Calculated properties

BIBO (BiB3O6) was studied in DFT (r2SCAN) (remark: of the electrons alone, at long wavelengths), where its n equals 1.82 and its linear birefringence equals 0.166. Experiment gives BiB3O6 (C2) a refractive index of 1.917 (single crystal, at 1064 nm, greatest principal value, 298 K).
Within hybrid DFT (HSE06), NaYbP2S6 in P-1 is found to have a cell volume per atom of 23 Å3/atom.
Within OFR2, orthorhombic SiSe2 is found to have an a of 6.187 angstrom, a unit-cell parameter b of 9.396 angstrom and a cell parameter along the c axis of 5.869 angstrom. As measured, it has a = 5.998, b = 9.669, c = 5.851 Å (diffraction, on the paper's own axes).
Within hybrid DFT (HSE06), KTP-type KTiO(AsO4) is found to have a computed direct band gap of 5.03 eV. When it is measured, the optical gap is 3.22 eV (along b, polarized transmission).
Within HSEsol, xenotime YPO4 in I41/amd is found to have an a of 6.852 angstrom and a cell parameter along the c axis of 5.973 angstrom. Experimentally, YPO4 (I41/amd) has a = 6.885, c = 5.982 Å.
Within r2SCANh, γ-Ge3N4 in Fd-3m is found to have an a of 8.184 angstrom. When it is measured, a = 8.213 Å (powder, X-ray diffraction).
CsCl-type TiFe was studied in MS2, where its bulk modulus K equals 205 GPa.
Within RPBE, matlockite-type BiOBr (remark: it relaxed far from the starting structure) is found to have a highest Γ-point phonon frequency including LO-TO splitting of 481 cm-1.
Within DFT-PBE, Ba2GdInTe5 in Cmc21 is found to have a cell volume per atom of 38 Å3/atom. In the lab, it shows a volume of 35.32 Å³/atom (153 K, diffraction).
FePS3 in C2/m was studied in HSEsol, where its computed band gap Eg equals 2.4 eV.
Within vdW-DF3-opt2, rhombohedral LaAlO3 in R-3c is found to have a computed band gap Eg of 3.9 eV. As measured, it has a band gap of 5.6 eV (single crystal, optical measurement).
cadmium thiogallate (CdGa2S4) was studied in HSE06+D3, where its E_f equals -0.8 eV/atom.
Within DFT-PBE, GdScS3 in Pnma is found to have a spin magnetic moment of Gd of 6.89 μB.
Mo2BC in Cmcm was studied in BLYP, where its elastic stiffness coefficient c33 equals 507 GPa, its elastic stiffness coefficient c44 equals 145 GPa and its elastic stiffness coefficient c66 equals 150 GPa.
Within hybrid DFT (HSE06), spinel ZnCr2O4 is found to have a highest Γ-point phonon frequency including LO-TO splitting of 721 cm-1.
α-La2S3 was studied in optB88-vdW, where its computed band gap Eg equals 1.1 eV. Experiment gives La2S3 (phase not stated) a band gap of 2.7 eV.
K2Hg(CN)4 in Fd-3m was studied in AM05, where its G_iso equals 3.80 GPa, its isotropic Young's modulus equals 10.4 GPa, its isotropic Poisson ratio ν equals 0.373, its elastic stiffness coefficient c11 equals 19.7 GPa, its elastic stiffness coefficient c12 equals 10.7 GPa and its elastic stiffness coefficient c13 equals 10.7 GPa.
Within BLYP, alamosite (PbSiO3) is found to have a computed direct band gap of 3.23 eV.
cristobalite-type BPO4 in I-4 was studied in LAK, where its cell volume per atom equals 10 Å3/atom. In experiments on it, the volume is 10.38 Å³/atom (diffraction).
ZnSb2O6 in P42/mnm was studied in BEEF-vdW, where its cell volume per atom equals 12 Å3/atom. In experiments on it, the volume is 11.19 Å³/atom (diffraction).
Within rVV10, ErPt2 Laves phase is found to have an a of 7.732 angstrom. Measurements on it find a = 7.575 Å (diffraction).
Within optB86b-vdW, Eu3In2P4 in Pnnm is found to have a cell volume per atom of 24 Å3/atom. In experiments on it, the volume is 25.59 Å³/atom (90 K, diffraction).
Within DFT-PBEsol, CeRh3 in Pm-3m is found to have a net magnetization of 0.0 Bohr magnetons per atom.
CdCl2-type FeCl2 was studied in DFT-PBEsol, where its E_f equals -0.7 eV/atom. As measured, it has a formation enthalpy of -341.79 kJ/mol (298.15 K).